BaBiSe3 (P212121): theory against experiment

Band gap
- measured: 0.9 eV (orthorhombic BaBiSe3 type, powder, 300 K, diffuse reflectance)
- calculated, r2SCANh: 1.45 eV
- calculated, DFT (r2SCAN): 1.02 eV
- calculated, hybrid DFT (HSE06): 1.20 eV
- calculated, r2SCAN+rVV10: 0.93 eV

Volume
- measured: 30.14 Å³/atom (diffraction)
- calculated, DFT (r2SCAN): 31.22 Å³/atom
- calculated, r2SCANh: 31.35 Å³/atom
- calculated, r2SCAN+rVV10: 30.28 Å³/atom